| crystal | space group | system | functional | calculated band-gap energy [eV] | experiment |
|---|---|---|---|---|---|
| Cu2Si4O9 | C2 | - | DFT-r2SCAN | 2.33 | - |
| AgNiF3 | Imm2 | - | r2SCAN+U | 1.88 | - |
| NaCd4As3 | R-3m | - | DFT-HSE06 | 0.05 | - |
| LaOSe | P2_1/c | - | G0W0 with spin-orbit coupling | 1.73 | - |
| LuHgAsTe | P3m1 | - | DFT-HSE06 | 0.82 | - |
| CeNi2Pt3 | P6/mmm | - | DFT-PBE | 0.00 | - |
| fcc Th | - | non-spin-polarized | DFT-r2SCAN | 0.00 | Th (Fm-3m): band gap = 0 eV (a metal, no gap) |
| Ca2MgWO6 | R3 | - | DFT-HSE06 | 4.90 | - |
| AgHgAsS3 | Cc | - | DD-RSH-CAM with spin-orbit coupling | 2.19 | band gap = 1.9 eV (powder) |
| Be2HCl3 | Cmcm | - | r2SCAN+rVV10 | 6.39 | - |
| K2CuNbSe4 | Fddd | - | DFT-HSE06 | 1.95 | - |
| Mg2PoTe | Pbam | - | r2SCAN+rVV10 | 2.36 | - |